DFT results

r2SCAN+D3(BJ) gives As2S2Se in R-3m a volume of 21.1 Å^3/atom.
DFT (PBEsol) gives AgMgSr2 in P2_1/m, monoclinic a volume of 33.9 Å^3/atom.
r2SCAN meta-GGA predicts that CaIrSn2 in Cmcm, orthorhombic has a volume of 22.3 Å^3/atom.
vdW-DF3-opt1 predicts that 1T-titanium ditelluride in P-3m1, trigonal has a volume of 26.1 Å^3/atom. In experiments on it, the volume is 26.76 Å³/atom (diffraction).
DFT (PBEsol) predicts that mercury tungstate in C2/c, monoclinic has a volume of 14.2 Å^3/atom. Experiment gives it a volume of 13.47 Å³/atom (295 K, diffraction).
DFT (PBEsol) predicts that β-diniobium carbide in P-31m, trigonal (-3% axial strain in the [11-20] direction) has a volume of 13.6 Å^3/atom.
DFT (PBEsol) predicts that B2Ta3 in P4/mbm, tetragonal (+1.5% axial strain in the [100] direction) has a volume of 12.5 Å^3/atom.
r2SCAN meta-GGA predicts that B1 tantalum carbide has a volume of 11.1 Å^3/atom. Experimentally, it has a volume of 11.04 Å³/atom (diffraction).
DFT-LDA gives Al5NbTi2 in I4/mmm, tetragonal a volume of 15.3 Å^3/atom.
MACE-MPA-0 (machine-learned potential) predicts that GeSi3Sn4 in Amm2, orthorhombic has a volume of 27.6 Å^3/atom.
r2SCAN+D3(BJ) predicts that C15H10O2 in P-1, triclinic has a volume of 9.2 Å^3/atom. When it is measured, the volume is 9.78 Å³/atom (296 K, diffraction).
PET-OMAD-S+D3(BJ) (machine-learned potential) predicts that Hf3N8Si3 in C2, monoclinic (+0.5% equibiaxial strain in (001)) has a volume of 11.4 Å^3/atom.